Simulation summary

PBEsol gives cubic IrNiSi (F-43m, #216) an average volume per atom of 13.8 Å3/atom.
PBE predicts that chalcopyrite AgInSe<sub>2</sub> has an average volume per atom of 29.0 Å3/atom. As measured, it has a volume of 27.27 Å³/atom (diffraction).
PBEsol predicts that ScAl3N4 (Pm-3m) has an average volume per atom of 9.2 Å3/atom.
rigid-ion Morse (force field) gives TiSi2O6 (C222) (at 4 GPa) an average volume per atom of 15.0 Å3/atom.
r2SCAN+D3(BJ) predicts that monoclinic Ta<sub>2</sub>MoReS<sub>8</sub> (Cm, #8) has an average volume per atom of 18.4 Å3/atom.
PET-MAD-S 1.6 (machine-learned potential) gives orthorhombic GeSi<sub>5</sub> (Amm2, #38) an average volume per atom of 20.6 Å3/atom.
PBE predicts that NbMo (Cmmm) has an average volume per atom of 16.8 Å3/atom.
PW91 gives trigonal Al<sub>3</sub>P<sub>2</sub>As (P3m1, #156) (-2.4% equibiaxial strain in (0001)) an average volume per atom of 20.9 Å3/atom.